DFT results

As2Ba2Cd (I4/mmm, #139) was studied in r2SCAN, where its volume per atom equals 38 A^3/atom. In the lab, As2Ba2Cd (Cmc21) shows a volume of 32.18 Å³/atom (150 K, diffraction).